| formula | space group | case | measured | theory | volume [Å³/atom] |
|---|---|---|---|---|---|
| PdAg2ZnAl4 | Amm2, orthorhombic | -1.6% biaxial strain parallel to (010) | - | PET-MAD-S 1.6 (machine-learned potential) | 15.9 |
| Bi2GaInS6 | P-6m2, hexagonal | ε_[0001] = -3%, uniaxial | - | SevenNet-0 (machine-learned potential) | 24.9 |
| pyrargyrite (Ag3SbS3) | - | P = 1.5 GPa | Ag3SbS3 (R3c) at ambient pressure: volume 21.91 Å³/atom (diffraction) | DFT (PBE) | 22.4 |
| ReNi4 | I4/m, tetragonal | - | - | DFT (PBE) | 11.5 |
| black As | - | ε_[001] = +3%, uniaxial | unstrained As (Cmce): volume 22.13 Å³/atom (diffraction) | DFT-LDA | 21.5 |
| WC-type MoN | P-6m2 | - | MoN (P63mc): volume 10.01 Å³/atom (diffraction) | rev-vdW-DF2 | 10.1 |
| CdZnSSe | Pmm2, orthorhombic | - | - | MACE-MPA-0 (machine-learned potential) | 24.8 |
| Li4CoZnIn2 | R3m, rhombohedral | - | - | CHGNet 0.3.0 (machine-learned potential) | 15.7 |
| D022 Mn3Ga | I4/mmm | - | - | DFT (PBEsol) | 12.1 |
| NaBiO2 | C2/c, monoclinic | ε_[001] = -0.75%, uniaxial | unstrained NaBiO2 (C2/c): volume 15.60 Å³/atom (diffraction) | DFT (PBE) | 16.0 |
| MnFe3Ge8 | C222, orthorhombic | ε_[010] = +1%, uniaxial | - | DFT-LDA | 13.5 |
| Ba2PbTiO6 | Pmm2, orthorhombic | ε_[100] = -2.4%, uniaxial | - | DFT (PBEsol) | 14.2 |
| NbTaO4 | Pmn2_1, orthorhombic | - | - | DFT (PBEsol) | 11.7 |
| Fe2CoPd | P4/mmm, tetragonal | ε_[001] = -3.6%, uniaxial | - | DFT (PBEsol) | 12.0 |
| cubic SrNbO3 | - | - | SrNbO3 (Pnma): volume 13.07 Å³/atom (diffraction) | DFT (PBE) | 13.5 |
| Mn3FeNi12 | P4/mmm, tetragonal | +3% biaxial strain parallel to (001) | - | DFT-LDA | 10.6 |
| LaNi2Ge2 | I4/mmm, tetragonal | ε_[001] = -0.5%, uniaxial | - | DFT (PBEsol) | 16.9 |
| ScRuGe | P-62m | -1.2% biaxial strain in the (0001) plane | - | DFT-LDA | 15.3 |
| VO | I4/mmm, tetragonal | P = 8 GPa | VO (Fm-3m) at ambient pressure: volume 8.74 Å³/atom (diffraction) | MACE-MPA-0 (machine-learned potential) | 10.4 |
| LiNbO3 | C2/m, monoclinic | -2.25% biaxial strain parallel to (010) | unstrained LiNbO3 (R3c): volume 10.62 Å³/atom (293 K, diffraction) | DFT (PBE) | 12.2 |
| ZrGeSi2O8 | Cmm2, orthorhombic | - | - | SevenNet-0+D3(BJ) (machine-learned potential) | 9.6 |
| Sr2CuCrF9 | P21 | - | - | PBE+U | 14.3 |
| Cs2Ni3P2Br2 | Fmm2, orthorhombic | P = 2 GPa | - | MACE-MPA-0 (machine-learned potential) | 25.3 |
| CoNiSn2 | Pmm2 | -1.2% uniaxial strain along [100] | - | DFT (PBE) | 16.7 |